Simulation summary

According to MACE-MPA-0 (machine-learned potential), In₂GaAlO₆ (#146) has a cell volume per atom of 11.0 Å³ per atom.
At the DFT (PBEsol) level, NaInO₂ (#166) shows a cell volume per atom of 15.2 Å³ per atom.
According to DFT (PBEsol), Bi₂ScAlO₆ (#123) has a cell volume per atom of 11.8 Å³ per atom.
According to r2SCAN meta-GGA, InAl₅P₆ (#157) has a cell volume per atom of 21.3 Å³ per atom.
According to DFT-LDA, SrMnPb₂ (#139) (remark: not the ground state) has a cell volume per atom of 27.1 Å³ per atom.
According to DFT-LDA, GeSi₃C₄ (#156) has a cell volume per atom of 10.6 Å³ per atom.
At the DFT (PBEsol) level, RuCoNiSi₆ (#156) (-2% axial strain in the [1-100] direction) shows a cell volume per atom of 13.3 Å³ per atom.
At the DFT (PBEsol) level, In₅PAs₄ (#119) (-1.5% axial strain in the [110] direction) shows a cell volume per atom of 27.5 Å³ per atom.
According to DFT (PBE), TaNbS₅ (#6) has a cell volume per atom of 24.7 Å³ per atom.
At the DFT (PBEsol) level, rock-salt ScN ((001) biaxial strain, ε = +1.6%) shows a cell volume per atom of 11.5 Å³ per atom. When unstrained ScN (Fm-3m) is measured, the volume is 10.94 Å³/atom (diffraction).
At the DFT (PBE) level, GaAlP₂ (#160) (external pressure of 0.5 GPa) shows a cell volume per atom of 20.7 Å³ per atom.
According to TPSS, Pb₂SSe (#123) (+1% axial strain in the [001] direction) has a cell volume per atom of 28.3 Å³ per atom.
According to rVV10, t-Te has a cell volume per atom of 35.2 Å³ per atom. In the lab, it shows a volume of 33.77 Å³/atom (diffraction).
According to SevenNet-0 (machine-learned potential), TaMoC₂ (#123) has a cell volume per atom of 10.9 Å³ per atom.
At the DFT (PBE) level, NaLiTa2O6 (R32) (+1.5% uniaxial strain along [1-100]) shows a cell volume per atom of 11.7 Å³ per atom.
According to DFT (PBE), Ni₂InBi (#31) ((010) biaxial strain, ε = +3%) has a cell volume per atom of 18.2 Å³ per atom.
According to vdW-DF-cx, SnGeO₃ (#12) has a cell volume per atom of 13.5 Å³ per atom.
At the PBE+D3(BJ) level, In₂Ga₂SSe₃ (#156) shows a cell volume per atom of 26.2 Å³ per atom.
According to DFT (PBE), LiAuO (#70) (-0.75% axial strain in the [100] direction) has a cell volume per atom of 13.3 Å³ per atom.
According to DFT-LDA, rutile TiO₂ has a cell volume per atom of 10.1 Å³ per atom. In experiments on it, the volume is 10.39 Å³/atom (300 K, diffraction).
At the SevenNet-l3i5+D3(BJ) (machine-learned potential) level, SnCl₄ (#13) shows a cell volume per atom of 27.3 Å³ per atom.
According to DFT (PBE), NiCuAl₂ (#123) (+1% axial strain in the [001] direction) has a cell volume per atom of 12.7 Å³ per atom.
At the SCAN level, WMo (Cmmm) shows a cell volume per atom of 15.6 Å³ per atom.
According to GFN1-xTB (tight binding), SnGeSi₁₄ (#111) has a cell volume per atom of 22.6 Å³ per atom.